Simulation summary

Q: What does PBEsol give for Bi2CoO6 (space group P-31m) (+1.6% uniaxial strain along [0001])?
A: The V/N is 12 Å³ per atom.

Q: What does TM give for MgPb2SSe2 (space group Imm2)?
A: The V/N is 25 Å³ per atom.

Task: estimate the BLYP result for SrMgZn2 (space group R-3m).
Answer: V/N 27 Å³ per atom

Q: What does rVV10 give for 3R-Se2Ta (at 2 GPa)?
A: The V/N is 22 Å³ per atom.
In experiments on Se2Ta (P63/mmc) at ambient pressure, the volume is 21.75 Å³/atom (diffraction).

Q: What does SOGGA give for As4Cd2SiSn (space group I-4)?
A: The V/N is 26 Å³ per atom.

Q: What does PBEsol give for As3Ga2In2P (space group R3m)?
A: The V/N is 25 Å³ per atom.

Task: estimate the PBEsol result for La3N4Zr2 (space group P-3m1).
Answer: V/N 17 Å³ per atom

Q: What does optB88-vdW give for Al2CuLiS4 (space group I-4)?
A: The V/N is 19 Å³ per atom.

Q: What does r2SCAN give for AgAsCs2 (space group Cmcm)?
A: The V/N is 37 Å³ per atom.

Q: What does rMS-RPBEl give for AuTa (space group P4/nmm) (2 + 2 superlattice)?
A: The V/N is 17 Å³ per atom.

Task: estimate the PET-OMat-S (machine-learned potential) result for Co2NbSi2 (space group I4/mmm).
Answer: V/N 13 Å³ per atom

Q: What does PBEsol give for K2Na2TiTe4 (space group C222) (-2% biaxial strain in the (100) plane)?
A: The V/N is 38 Å³ per atom.

Q: What does SCAN+rVV10 give for AlAs3Ga3Sb (space group P3m1)?
A: The V/N is 24 Å³ per atom.

Q: What does r2SCAN+D4 give for CaO2 (space group C2/c) (+3% uniaxial strain along [010])?
A: The V/N is 12 Å³ per atom.

Task: estimate the PBEsol result for Ga2InN6Y3 (space group C2/m).
Answer: V/N 13 Å³ per atom

Q: What does r2SCAN give for As2BiCd2SbSn2 (space group C2) (-1.2% uniaxial strain along [100])?
A: The V/N is 32 Å³ per atom.